Simulation summary

Within r2SCAN, SrRuO3 (I4/mcm, tetragonal) is found to have an average DOS within approximately ±0.4 eV of the Fermi level of 0.283 states/eV per atom, an electron spin polarization in an energy window around EF of -73.49 % and a maximum atom-resolved spin moment of 1.419 μB. As measured, SrRuO3 (Pnma) has an ordered moment of 1.4 μB (for Ru, neutron powder diffraction).
Ga3AsSb2 (P3m1, trigonal) was studied in LAK (remark: doubtful), where its average DOS within approximately ±0.4 eV of the Fermi level equals 0.021 states/eV per atom.
The point defect Cu_{Sb} (q = 0) (4-fold site) in SrCu2Sb2 (P4/nmm, tetragonal) (30-atom simulation cell) was studied in PBE+D3(BJ), where its average DOS within approximately ±0.4 eV of the Fermi level equals 0.278 states/eV per atom.
Within PBEsol, a neutral Be-on-Ti antisite (next to 6 Be, 2 Ga and 6 Ti) in Be2GaTi3 (P-3m1) (36-atom cell) is found to have an average DOS within approximately ±0.4 eV of the Fermi level of 0.628 states/eV per atom.
Mn2RuGe (F-43m, cubic) was studied in PBEsol (remark: doubtful), where its average DOS within approximately ±0.4 eV of the Fermi level equals 0.503 states/eV per atom and its maximum atom-resolved spin moment equals 2.647 μB.
The point defect Nb_{Ti} (q = 0) in HfTiNbN3 (Imm2, orthorhombic) (30-atom simulation cell) was studied in PBEsol, where its average DOS within approximately ±0.4 eV of the Fermi level equals 0.360 states/eV per atom.
Within PBEsol, CaMg4Y (P-6m2) is found to have an average DOS within approximately ±0.4 eV of the Fermi level of 0.838 states/eV per atom.
Within r2SCAN, a neutral B interstitial in Ta4Co2N (Fd-3m) (28-atom cell) is found to have an average DOS within approximately ±0.4 eV of the Fermi level of 0.678 states/eV per atom, an electron spin polarization in an energy window around EF of -23.58 %, a total spin moment per cell of 9.227 μB and a maximum atom-resolved spin moment of 1.282 μB.
Within PBE, Ta3Nb4VC5N3 (Cm, monoclinic) is found to have an average DOS within approximately ±0.4 eV of the Fermi level of 0.581 states/eV per atom.
Within PBEsol, the point defect Bi_{Sn} in SnSi3Ge4 (P3m1, trigonal) (on 1 of 4 sublattice sites) is found to have an average DOS within approximately ±0.4 eV of the Fermi level of 0.149 states/eV per atom.
Within r2SCAN, the point defect B_{C} in Hf2CSi (Imm2, orthorhombic) (on 1 of 8 sublattice sites) is found to have an average DOS within approximately ±0.4 eV of the Fermi level of 0.626 states/eV per atom.
P substituting for N (site 3 of 4) in Hf4Ti3N7 (R-3m) (14.3% P) was studied in PBEsol, where its average DOS within approximately ±0.4 eV of the Fermi level equals 0.381 states/eV per atom.